Simulation summary

Calculations on Zn3Sn2SiP6 in C2 (on the lattice of Zn3SiGe2P6) with HSE06 yield a theoretical lowest direct bandgap of 1.745 eV. Calculations on LuPd in P21/m with r2SCAN yield a density of states N(E) averaged over approximately E$_{F}$ ± 0.4 eV of 0.558 states/eV per atom. Calculations on Sr$_{3}$Bi$_{2}$O$_{4}$Te$_{2}$ in R$\bar{3}$m, rhombohedral with r²SCAN+D3(BJ) yield a formation enthalpy of -1.80 eV/atom. With AM05, we obtain for rubidium sodium tin chloride (RbNaSn$_{2}$Cl$_{6}$) in R3, rhombohedral a theoretical lowest direct bandgap of 3.193 eV. Calculations on dilithium oxide in P4$_{2}$/mnm, tetragonal with r²SCAN+D3(BJ)-ATM yield a formation enthalpy of -1.95 eV/atom. In the lab, Li2O (anti-fluorite, Fm-3m) shows a formation enthalpy of -142.6 kcal/mol (298 K). Calculations on Li2Be2PAs in P-6m2 with PBEsol yield a volume per atom of 14.4 Å^3/atom. Calculations on lanthanum platinum zinc nitride (La$_{2}$PtZnN) in P4/mmm, tetragonal with HSE06 yield a theoretical band gap of 0.00 eV. Calculations on Al4Se3S2 in C2/m (on the lattice of In4Se3S2) with r2SCAN yield an average distance from each atom to its closest neighbor of 2.487 angstrom and a mean Al-site bond distance (CN = 6) of 2.809 angstrom. Calculations on Mg6Cu2Pd in P-3m1 with r²SCAN+SOC yield a formation enthalpy of -0.16 eV/atom. Calculations on Rb2Na2MgZn3As4 in Fmm2 (at 4.5 GPa) with r2SCAN yield a volume per atom of 22.1 Å^3/atom. With r2SCAN, we obtain for thallium tin lead bromide (Tl$_{2}$SnPbBr$_{6}$) in R3, rhombohedral a lowest ω$_{opt}$(Γ) (< 0 if imaginary) of 28.66 cm⁻¹, a one-third of the trace of the high-frequency dielectric tensor of 4.659 and a directionally averaged long-wavelength refractive index of 2.158. Calculations on Zn$_{4}$SeS$_{2}$Te in Cm, monoclinic (+2.4% [100] uniaxial strain) with HSE06 yield a cell parameter a of 15.24 angstrom, a lattice parameter b of 3.992 angstrom, a c of 6.953 angstrom, a crystal density of 4.773 g cm⁻³, an average distance from each atom to its closest neighbor of 2.417 angstrom and a shortest Se–X distance (X in the first shell) of 2.457 angstrom. With HSE06, we obtain for TiTaNbRu3 in P3m1 a volume per atom of 15.1 Å^3/atom. Calculations on ScGaAl2N4 in Cmmm (-1.2% uniaxial strain along [100]) with PBE0 yield a theoretical band gap of 4.23 eV. With r²SCAN+rVV10, we obtain for 3R-MoSSe in R3m, rhombohedral (-0.75% (0001) biaxial strain) a theoretical lowest direct bandgap of 1.771 eV. Calculations on intermetallic AgCu$_{2}$Al in I4/mmm, tetragonal with r2SCAN yield a density of states N(E) averaged over approximately E$_{F}$ ± 0.2 eV of 0.292 states/eV per atom, a mean carrier speed at the Fermi energy of 11.10 10⁵ m/s, a direction-averaged Drude plasma frequency of 8.921 eV, a Drude plasma frequency for light polarized in the basal plane of 8.990 eV, a c-axis Drude plasma frequency of 8.780 eV and a direction-averaged ρλ of 7.471 10⁻¹⁶ Ω m². Calculations on TlAlPAs in Cc, monoclinic with MACE-MPA-0 (machine-learned potential) yield a formation enthalpy of -0.19 eV/atom. Calculations on Cu$_{2}$CdSiSeTe$_{3}$ in Cm, monoclinic (-3% [100] uniaxial strain) with HSE06 yield a longest Se bond length in the first coordination shell of 2.681 angstrom and a mean lateral strain ε$_{lat}$ of 0.929 %. With LDA, we obtain for intermetallic Ni$_{5}$In in Cmmm, orthorhombic (remark: doubtful: it includes the strain energy of another functional's geometry) a formation enthalpy of -0.03 eV/atom. Calculations on Cu3Ti-type Cu$_{3}$Sn with r2SCAN yield a volume per atom of 14.0 Å^3/atom. In the lab, it shows a volume of 14.05 Å³/atom (diffraction). With PET-OMat-S+D3(BJ) (machine-learned potential), we obtain for Na2HfI6 in R-3 a Voigt–Reuss–Hill shear modulus of 7.28 GPa, a Hill-averaged Young's modulus of 18.30 GPa, a C$_{11}$ of 25.64 GPa, a C$_{12}$ of 9.24 GPa, a C$_{13}$ of 6.24 GPa and a C$_{33}$ of 19.66 GPa. With PBEsol, we obtain for RbAgPo in P4/nmm a formation enthalpy of -0.45 eV/atom. With HSE06, we obtain for SrZnB2O5 in C2 a theoretical band gap of 5.54 eV. With PET-OMAD-S (machine-learned potential), we obtain for delafossite silver aluminium oxide in R$\bar{3}$m, rhombohedral (-1.5% [1$\bar{1}$00] uniaxial strain) an E(ε) − E(0) of 2.170 meV per atom and a uniaxial stress (tension positive) of -4.204 GPa.